rhombohedral HgCd5SSe5 [R3, rhombohedral] was studied in Stillinger-Weber (force field), where its volume per atom equals 27.3 Å3/atom.
Within r²SCAN, β-cristobalite silicon dioxide [I-42d, tetragonal] (+0.8% biaxial strain in the (001) plane) is found to have a volume per atom of 15.2 Å3/atom. In experiments on unstrained SiO2 (P3221), the volume is 12.57 Å³/atom (diffraction).
tetragonal AlInAu2Te4 [I-4, tetragonal] (on the lattice of Ag2InAlTe4) was studied in HSE, where its calculated VBM–CBM gap equals 0.47 eV.
tetragonal LaGe2TaO8 [I-4m2, tetragonal] was studied in SCAN, where its volume per atom equals 12.7 Å3/atom.
NbIrZn [P-6m2] was studied in PET-MAD-S 1.6 (machine-learned potential) (remark: without LO-TO splitting), where its ω_max(Γ) equals 244 cm⁻¹.
Within GGA-PBEsol, Hf4AlAsN2 [P-6m2] is found to have an E_form of -1.25 eV atom⁻¹.
ScRuGe [P-62m] was studied in WC, where its density of states within about 0.2 eV of the Fermi energy equals 0.336 states/eV per atom.
tetragonal AgCsC2 [P4/mmm, tetragonal] was studied in GGA-PBEsol, where its E_form equals 0.42 eV atom⁻¹.